At the DFT-HSE06 level, RuAgZn2 (P4/mmm, #123) shows a computed band gap of 0.00 eV. Measurements on YVO4 (I41/amd) find a highest zone-centre phonon of 891 cm⁻¹ (powder, FT-Raman). According to DFT-PBEsol, YVO4 (I41/amd) (remark: without LO-TO splitting) has a highest zone-center phonon frequency of 900 cm⁻¹. According to GAM, LaAu4ZnIn (I-4m2, #119) (lattice parameters set to SrAu4ZnIn values) has a density of states within about 0.2 eV of the Fermi level of 0.488 states/eV per atom. At the PET-MAD-S 1.6+D3(BJ) (machine-learned potential) level, BaInBO3F2 (P63/m, #176) shows a lowest optical phonon at the zone centre (negative if imaginary) of 73.74 cm⁻¹, a mean lattice thermal conductivity at 300 K of 1.704 W/(m K), a lattice thermal conductivity across the c axis at 300 K of 1.402 W/(m K), a lattice thermal conductivity along the c axis at 300 K of 2.308 W/(m K) and a mean lattice thermal conductivity at 300 K with a single isotope of each element of 1.726 W/(m K). According to DFT-PBEsol, RuCuAl2 (R3m, #160) has an elastic constant C33 of 289.1 GPa, an elastic constant C44 of 61.32 GPa, a Drude plasma energy (mean over directions) of 5.442 eV, a Drude plasma energy (in the basal plane) of 4.997 eV, a Drude plasma energy (along c) of 6.237 eV and a resistivity times mean free path, ρλ (mean over directions) of 9.658 10⁻¹⁶ Ω m². At the DFT-r2SCAN level, NiAs-type PtSn shows a resistivity from phonons at 300 K (in the basal plane) of 6.165 μΩ cm, a resistivity from phonons at 300 K (along c) of 14.02 μΩ cm, an electron-phonon coupling constant λ of 0.367 and an electrons' mean free path at 300 K of 14.46 nm. According to MGGAC, BeCdZn2S4 (R3m, #160) (biaxial ε_∥ = +3%, (0001) plane) has a computed band gap of 2.89 eV. At the DFT (LDA) level, CaTaN2 (R-3m) shows a density of states within about 0.2 eV of the Fermi level of 0.333 states/eV per atom and a mean Fermi velocity of 5.807 10⁵ m/s. According to DFT-PBEsol, BaSrPtCl (P21/m, #11) has a lowest optical phonon at the zone centre (negative if imaginary) of 49.99 cm⁻¹. At the DFT-HSE06 level, B2 RhAl (-1% [110] uniaxial strain) shows a lowest optical phonon at the zone centre (negative if imaginary) of 277.4 cm⁻¹. At the DFT-PBEsol level, TiSi3C4 (Amm2, #38) (+2.25% [010] uniaxial strain) shows a computed band gap of 1.35 eV. At the DFT-PBEsol level, SrAs2Se2S2 (P1) shows a bulk modulus of 21 GPa. At the DFT-r2SCAN level, Na2FeBr4 (Cmmm, #65) shows a computed band gap of 1.18 eV. At the rev-vdW-DF2 level, SrCl2 (P-3m1, #164) shows a lowest optical phonon at the zone centre (negative if imaginary) of 159.9 cm⁻¹. At the DFT-PBEsol level, Nb5Ag (Cmmm, #65) (+3% [100] uniaxial strain) shows a lowest optical phonon at the zone centre (negative if imaginary) of 89.89 cm⁻¹. According to DFT-PBEsol, CaNiSi3 (I4mm) has a density of states within about 0.2 eV of the Fermi level of 0.289 states/eV per atom, a shear modulus (Hill average) of 56.01 GPa, a Young's modulus (Hill average) of 142.9 GPa, an elastic constant C11 of 157.8 GPa, an elastic constant C12 of 70.63 GPa and an elastic constant C13 of 79.08 GPa. At the DFT-r2SCAN level, PtNiCu6 (P4/mmm, #123) shows a volume of 11.8 Å³ per atom. At the DFT-r2SCAN level, Au2ZnGeTe4 (I-4) (on the lattice of Ag2ZnGeTe4) shows a lowest optical phonon at the zone centre (negative if imaginary) of 18.25 cm⁻¹. According to DFT-r2SCAN, Al5As3Sb2 (Imm2) has a volume of 25.4 Å³ per atom. In the lab, ScCuO2 (P63/mmc) shows a volume of 12.78 Å³/atom (200 K, diffraction). According to PET-OMAD-S (machine-learned potential), hexagonal delafossite ScCuO2 has a volume of 12.6 Å³ per atom. At the DFT-PBEsol level, In2Al2AsBi3 (P3m1, #156) shows a shear modulus (Hill average) of 19.07 GPa, a Young's modulus (Hill average) of 49.86 GPa, an elastic constant C11 of 69.78 GPa, an elastic constant C12 of 33.71 GPa, an elastic constant C13 of 23.63 GPa and an elastic constant C33 of 87.03 GPa. According to PET-MAD-S 1.6 (machine-learned potential), CuZnAs (P63mc, #186) (remark: without LO-TO splitting) has a highest zone-center phonon frequency of 235 cm⁻¹. According to DFT-r2SCAN, BeCu2I4 (I-42m, #121) has a lattice constant a of 6.057 Å, a lattice constant c of 11.33 Å, a density of 5.145 g/cm³ and a mean distance to the nearest neighbour of 2.482 Å. At the DFT-PBEsol level, CsLiSnS2 (C2/m, #12) shows a hole mass (harmonic mean over directions) of 1.786 m_e, a shear modulus (Hill average) of 7.95 GPa, a Young's modulus (Hill average) of 20.37 GPa, a highest zone-centre vibration of the computed cell of 425.0 cm⁻¹, a Poisson's ratio (Hill average) of 0.282 and a longitudinal speed of sound in a polycrystal of 2.608 km/s. According to DFT-r2SCAN, Zr2CO (R3m) has a resistivity times mean free path, ρλ (along c) of 71.04 10⁻¹⁶ Ω m². At the PET-OMAD-S (machine-learned potential) level, KLiZnO2 (P3m1, #156) shows a bulk modulus of 72 GPa. According to DFT-PBEsol, La2Zr2O5Te2 (I4/mmm, #139) has a mean electron effective mass of 0.73 electron masses. According to r2SCAN+rVV10, RhAg2 (I4/mmm, #139) has a formation energy of 0.21 eV per atom. At the RPA@r2SCAN level, CdSiF6 (R-3, #148) shows a formation energy of -3.00 eV per atom. At the DFT-r2SCAN level, Ba2ZrPbO6 (Fm-3m, #225) (+1% strain along the [111] axis, no transverse cell relaxation) shows a lowest optical phonon at the zone centre (negative if imaginary) of -76.75 cm⁻¹, a mean electronic relative permittivity of 4.759, a long-wavelength refractive index (mean over directions) of 2.181 and a birefringence (extraordinary less ordinary index) of 0.007. According to optB86b-vdW, Mg2Be4SeS5 (P1, #1) has a hole mass (harmonic mean over directions) of 0.602 m_e and an energy of mixing from MgBe2Se3 and MgBe2S3 in the Cc structure of 3.670 meV/atom. At the r2SCAN+rVV10 level, CdHg4Se2Te3 (I-4m2, #119) shows a volume of 32.4 Å³ per atom.